## rock-salt LaP
PBE0 results
lattice parameter a: 6.055 Å
experiment: a = 6.01 Å (rock-salt)

## orthorhombic Br3CsPb
optB88-vdW results
remark: it relaxed far from the starting structure
elastic modulus C33: 16.4 GPa
elastic modulus C44: 5.9 GPa
elastic modulus C66: 7.5 GPa

## CGeTi2 MAX phase
PBEsol, Reuss's bound at 300 K, on the crystal relaxed again in that results
K0: 161 GPa
experiment: bulk modulus 211 GPa (MAX phase)

## GeIn2Li2S6 [Cc, monoclinic]
revPBE results
E_f: -0.74 eV per atom

## inverse spinel Fe2NiO4 [Imma, orthorhombic]
HSEsol results
lattice parameter a: 5.859 Å
length of lattice vector b: 5.839 Å
unit cell dimension c: 8.223 Å

## I2Mo [Cmce, orthorhombic]
HSE06+D3 results
calculated minimum direct band gap: 2.53 eV

## iodargyrite (AgI)
vdW-DF3-opt2 results
E_f: -0.17 eV per atom
experiment: formation enthalpy -14.91 kcal/mol (iodargyrite, 298 K)

## 7M-Ca2O7Ta2
DFT-HSE06 results
calculated minimum direct band gap: 5.03 eV

## B2 IrY
BEEF-vdW results
average volume per atom: 20.4 Å^3/atom
experiment: volume 19.65 Å³/atom (diffraction)

## rock-salt ClNa [Fm-3m, cubic]
DFT-PBE results
static k value: 6.6
experiment: static permittivity 5.62 (293 K, at 2 MHz)

## gray Se
PBE0 results
average volume per atom: 33.0 Å^3/atom
experiment: volume 27.10 Å³/atom (diffraction)

## CdGeP2 chalcopyrite
PBE+D3 results
remark: of the electrons alone, at long wavelengths
optical refractive index: 3.52
refractive index anisotropy (Δn): 0.0404
experiment: refractive index 3.15 (chalcopyrite, at 10600 nm), size of the birefringence 0.0135 (at 2100 nm, optically positive, prism)

## parascandolaite (F3KMg)
optB88-vdW results
K0: 73 GPa
experiment: bulk modulus 71.2 GPa (cubic perovskite, high-pressure synchrotron powder x-ray diffraction)

## KP3Si2 [C2/c, monoclinic]
DFT-HSE06 results
lattice parameter a: 10.168 Å
length of lattice vector b: 10.167 Å
unit cell dimension c: 21.239 Å
β: 96.88 degrees

## YbFe2O4 [R-3m]
optB88-vdW results
lattice parameter a: 3.439 Å
unit cell dimension c: 25.273 Å
experiment: a = 3.455 Å (YbFe2O4 type, single crystal, X-ray diffraction)

## hexagonal close-packed Zn
B3LYP results
remark: without LO-TO splitting
highest optical phonon frequency at Γ: 88 cm-1
experiment: highest zone-centre phonon 4.57 THz (hcp, 80 K, Γ3+ mode)